DFT results

Task: estimate the PBE result for MgMn6Sn6 in P6/mmm.
Answer: density 7.676 g/cm³, mean distance to the nearest neighbour 2.754 Å, lattice constant a 5.445 Å, lattice constant c 8.983 Å and mean distance from the Mg site to its 20 nearest neighbours 3.347 Å
In experiments on MgMn6Sn6 (P6/mmm), a = 5.524, c = 9.037 Å (single crystal, XRD).